columbite calcium metaniobate; PBE0; ion-clamped dielectric constant: 4.05
cadmium silicon phosphide chalcopyrite; BLYP; elastic stiffness c33: 91.2 GPa; elastic stiffness c44: 51.9 GPa; elastic stiffness c66: 47.8 GPa
monoclinic beryllium hexaaluminate (BeAl6O10) in P21/c; r2SCANh; calculated direct band gap: 7.41 eV
fcc calcium in Fm-3m; HSE06; elastic stiffness c33: 22.6 GPa; elastic stiffness c44: 17.3 GPa; elastic stiffness c66: 17.3 GPa; vs measured: C44 = 14 GPa (single crystal)
Pd2ZrIn in Fm-3m; r2SCAN0; atomic volume: 17.6 Å³/atom
T′-neodymium cuprate; BEEF-vdW; unit cell dimension a: 4.001 angstrom; c-axis lattice parameter: 12.372 angstrom; vs measured: a = 3.94 Å
zinc-blende ZnS; BEEF-vdW; E_f: -0.84 eV/atom; vs measured: formation enthalpy = -205.98 kJ/mol (298 K, more stable of two crystalline forms)
orthorhombic lithium thiogallate (LiGaS2) in Pna21; PBE+D3; E_f: -1.08 eV/atom
rhombohedral thallium arsenic selenide (Tl3AsSe3) in R3m; optB86b-vdW; unit cell dimension a: 9.938 angstrom; c-axis lattice parameter: 7.112 angstrom; vs measured: a = 9.87, c = 7.094 Å (single crystal)
half-Heusler ZrNiSn in F-43m; r2SCAN+D3; elastic stiffness c33: 266 GPa; elastic stiffness c44: 75.6 GPa; elastic stiffness c66: 75.6 GPa
rhombohedral FLiBe (Li2BeF4) in R-3; r2SCAN+D4; E_f: -3.35 eV/atom; vs measured: formation enthalpy = -2273 kJ/mol, or -3.365 eV/atom (298 K, Kubaschewski's thermochemical tables)
cubic Laves phase HoPt2; HSE06, corrected for spin-orbit coupling; E_f: -1.19 eV/atom
BiTeI in P3m1; revTPSS; unit cell dimension a: 4.357 angstrom; c-axis lattice parameter: 7.286 angstrom; vs measured: a = 4.31, c = 6.83 Å (CdI2 type (C6))
cubic silver phosphate; SCAN; atomic volume: 13.5 Å³/atom; vs measured: volume = 13.68 Å³/atom (diffraction)
delta-niobium nitride; optB86b-vdW; orientation-averaged shear modulus G: 133 GPa; isotropic Young's modulus: 350 GPa; effective isotropic Poisson ratio: 0.319; elastic stiffness c11: 710 GPa; elastic stiffness c12: 128 GPa; elastic stiffness c13: 128 GPa; vs measured: shear modulus = 165 GPa (Voigt average of elastic constants measured by neutron scattering), Young's modulus = 360 GPa (cubic, 298 K), Poisson's ratio = 0.26 (sound velocity), C11 = 608 GPa (295 K, neutron scattering), C12 = 134 GPa (295 K, neutron scattering)
gray selenium; r2SCAN+D4; unit cell dimension a: 4.360 angstrom; c-axis lattice parameter: 5.015 angstrom; vs measured: a = 4.35, c = 4.96 Å (hexagonal (gray, γ), 291 K)